KCeSiS4 (P21/m): calculated and measured properties

### Volume
| source | value | notes |
|---|---|---|
| expt. | 25.07 Å³/atom | diffraction |
| r2SCAN+rVV10 | 24.95 Å³/atom | calculated |

### Band gap
| source | value | notes |
|---|---|---|
| expt. | 2.68 eV | optical gap, powder, diffuse reflectance |
| r2SCAN+rVV10 | 0.84 eV | calculated |
| hybrid DFT (HSE06) | 3.29 eV | calculated |